Computed values

Calculations on TaWMoAs3 (space group P3m1) with PET-OMAD-S (machine-learned potential) (remark: without LO-TO splitting) yield a highest phonon wavenumber at q = 0 (without LO–TO splitting) of 291 cm^-1. Calculations on zirconium ditelluride (space group #164) (using the RhTe2 cell parameters) with PBE+D3(BJ) (remark: without LO-TO splitting) yield a highest phonon wavenumber at q = 0 (without LO–TO splitting) of 256 cm^-1. Calculations on rubidium fluorosilicate (space group #225) (using the K2SiF6 cell parameters) with DFT-PBEsol (remark: without LO-TO splitting) yield a highest phonon wavenumber at q = 0 (without LO–TO splitting) of 729 cm^-1. In the lab, unstrained Rb2SiF6 (Fm-3m) shows a highest zone-centre phonon of 732 cm⁻¹ (powder, infrared absorption in Nujol mull). Calculations on Ba2Hf2N3H3 (space group P-4m2) with PET-MAD-S 1.6 (machine-learned potential) (remark: without LO-TO splitting) yield a highest phonon wavenumber at q = 0 (without LO–TO splitting) of 1148 cm^-1. Calculations on Rb4Se4Ti (space group #215) with PET-OMAD-S (machine-learned potential) (remark: without LO-TO splitting) yield a highest phonon wavenumber at q = 0 (without LO–TO splitting) of 326 cm^-1. Calculations on trigonal tellurium (under +2.25% shear between [1-100] and [11-20]) with DFT (LDA) (remark: without LO-TO splitting) yield a highest phonon wavenumber at q = 0 (without LO–TO splitting) of 126 cm^-1. Experimentally, unstrained Te (trigonal, P3121) has a highest zone-centre phonon of 140 cm⁻¹ (300 K, Raman scattering). With PET-OMat-S (machine-learned potential), we obtain for TiMoCo4 (space group F-43m) (remark: without LO-TO splitting) a highest phonon wavenumber at q = 0 (without LO–TO splitting) of 377 cm^-1. Calculations on ZnCd (space group Fd-3m) with DFT-PBE (remark: without LO-TO splitting) yield a highest phonon wavenumber at q = 0 (without LO–TO splitting) of 131 cm^-1. With PET-OMat-S (machine-learned potential), we obtain for Cd2Hg2SSeTe2 (space group #25) (remark: without LO-TO splitting) a highest phonon wavenumber at q = 0 (without LO–TO splitting) of 239 cm^-1. Calculations on lithium tantalate (space group #63) with optB88-vdW (remark: without LO-TO splitting) yield a highest phonon wavenumber at q = 0 (without LO–TO splitting) of 879 cm^-1. Calculations on ClMg2P (space group #160) with PBE+D3(BJ) (remark: without LO-TO splitting) yield a highest phonon wavenumber at q = 0 (without LO–TO splitting) of 406 cm^-1. Calculations on MoN2W (space group #194) with PET-MAD-S 1.6 (machine-learned potential) (remark: without LO-TO splitting) yield a highest phonon wavenumber at q = 0 (without LO–TO splitting) of 518 cm^-1. Calculations on K3W4O12 (space group Im-3m) with DFT-PBEsol (remark: without LO-TO splitting) yield a highest phonon wavenumber at q = 0 (without LO–TO splitting) of 814 cm^-1. With Tersoff (force field), we obtain for silicon dioxide (space group #182) (remark: without LO-TO splitting) a highest phonon wavenumber at q = 0 (without LO–TO splitting) of 1239 cm^-1. As measured, SiO2 (rutile (stishovite), P42/mnm) has a highest zone-centre phonon of 967 cm⁻¹ (Raman scattering). With SevenNet-0 (machine-learned potential), we obtain for MgTe6Zn5 (space group #146) (remark: without LO-TO splitting) a highest phonon wavenumber at q = 0 (without LO–TO splitting) of 246 cm^-1. Calculations on tungsten triselenide (space group #2) with DFT-PBEsol (remark: without LO-TO splitting) yield a highest phonon wavenumber at q = 0 (without LO–TO splitting) of 286 cm^-1.